Simulation summary

C2NaO6Y (R3m) | DFT-HSE06 | formation energy: -2.1 eV per atom
intermetallic Hf5Rh4Au2Sn6 (Cm) | DFT-r2SCAN | volume: 22 Å³/atom
F3Sb (R3m) | r2SCAN+D4 | magnetic moment: 0.0 μ_B/atom
magnesium molybdenum nitride MgMoN2 (R3m) | DFT-r2SCAN | volume: 10 Å³/atom; vs observed: MgMoN2 (P63/mmc): volume 9.68 Å³/atom (298 K, diffraction)
tantalum manganese boride TaMnB (Pnma) | DFT-r2SCAN | D_calc: 12.07 g/cc | decomposition energy ΔE_d (compound minus competing phases): 53 meV per atom | atomisation energy per atom: 6.33 eV per atom | DOS(E_F): 0.54 per eV per atom
lithium ruthenium oxide Li3RuO4 (P2/c) | DFT-r2SCAN | degree of spin polarisation of a current flowing in the best direction: 0.0 % | largest altermagnetic splitting between spin-up and spin-down bands: 0.00 eV | mean altermagnetic spin-splitting energy ⟨ΔE⟩: 0.000 eV
intermetallic Sc3Ni2AgAl3 (P-62m) | DFT-r2SCAN | volume: 17 Å³/atom
barium silver mercury sulfide BaAg2Hg2S4 (Pccm) | r2SCAN+rVV10 | magnetic moment: 0.0 μ_B/atom
Cs4KF5 (R-3m) | DFT-HSE06 | magnetic moment: 0.0 μ_B/atom
antifluorite Na2Se (Fm-3m) | DD-r2SCANH with spin-orbit coupling | calculated bandgap energy: 4.0 eV
Rb3ZrF7 (P4/mbm) | DFT-r2SCAN | magnetic moment: 0.0 μ_B/atom
lanthanum magnesium antimonide La2MgSb4 (I-4m2) | DFT-r2SCAN | formation energy: -1.0 eV per atom